* Cs2La4Y2Ge5Se7 (space group P1): DFT-r2SCAN G-modulus 18 GPa, elastic modulus 46 GPa
* O3-LiCrO2: DFT-r2SCAN maximum local magnetic moment 2.37 μB, μ_0M_s 0.00 T, E(lowest non-FM order) − E(FM) -66 meV per magnetic atom; vs observed: ordered moment = 2.68 μB (for Cr, neutron diffraction)